Q: What does optB88-vdW give for Ca2N in R-3m, #166 (remark: doubtful: it includes the strain energy of another functional's geometry)?
A: The formation enthalpy is -0.99 eV/atom.

Task: estimate the HSE06+D3(BJ) result for C6H10Cl4N4Sn in P-1 (remark: doubtful: it includes the strain energy of another functional's geometry).
Answer: formation enthalpy -0.27 eV/atom

Q: What does vdW-DF2 give for Ti5Ta in Amm2 (remark: doubtful: it includes the strain energy of another functional's geometry)?
A: The formation enthalpy is 0.06 eV/atom.

Q: What does PET-OMat-S (machine-learned potential) give for Sn2TaTe6 in C2/m (remark: doubtful: it includes the strain energy of another functional's geometry)?
A: The formation enthalpy is -0.18 eV/atom.

Task: estimate the SevenNet-l3i5 (machine-learned potential) result for Cr2FeS4 in Fd-3m, #227 (remark: not the ground state).
Answer: formation enthalpy -0.58 eV/atom
Measurements on it find a formation enthalpy of -488.4 kJ/mol (powder, 298.15 K, solid-state galvanic cell EMF).

Task: estimate the SCAN result for AlB2-type TiB2 in P6/mmm.
Answer: formation enthalpy -1.09 eV/atom
In experiments on it, the formation enthalpy is -77.4 kcal/mol (298 K, oxygen bomb calorimetry).

Task: estimate the RPA@r2SCAN result for Mg3N2 in P-3m1, #164.
Answer: formation enthalpy -0.80 eV/atom
In the lab, Mg3N2 (Ia-3) shows a formation enthalpy of -461.08 kJ/mol (298 K).

Task: estimate the DFT (PBEsol) result for YAlO3 in R-3c.
Answer: formation enthalpy -3.45 eV/atom
In the lab, YAlO3 (perovskite, Pnma) shows a formation enthalpy of -1813.4 kJ/mol (298 K).

Q: What does AM05 give for HfNTa2 in P4/nmm, #129 (remark: doubtful: it includes the strain energy of another functional's geometry)?
A: The formation enthalpy is -0.87 eV/atom.

Task: estimate the PBEsol+D3(BJ) result for C26H26I2N2S3 in P-1 (remark: doubtful: it includes the strain energy of another functional's geometry).
Answer: formation enthalpy -0.03 eV/atom

Task: estimate the BEEF-vdW result for CdInSbS in R3m.
Answer: formation enthalpy -0.34 eV/atom

Q: What does rVV10 give for CrRu6Sn in P4/mmm?
A: The formation enthalpy is 0.15 eV/atom.

Task: estimate the LAK result for ordered Mg0.625Hg0.375 in Cmmm, #65 (remark: doubtful: it includes the strain energy of another functional's geometry).
Answer: formation enthalpy 0.06 eV/atom
As measured, Mg5Hg3 (P63/mcm) has a formation enthalpy of -217 kJ/mol (298 K, Knudsen effusion mass spectrometry).

Q: What does DFT (PBEsol) give for IrNi3Si2 in P-6m2, #187?
A: The formation enthalpy is -0.51 eV/atom.

Task: estimate the DFT (LDA) result for Cd2CuScTe4 in I-42m, #121.
Answer: formation enthalpy -0.45 eV/atom

Q: What does BEEF-vdW give for NbMn2Ga in Fm-3m?
A: The formation enthalpy is -0.19 eV/atom.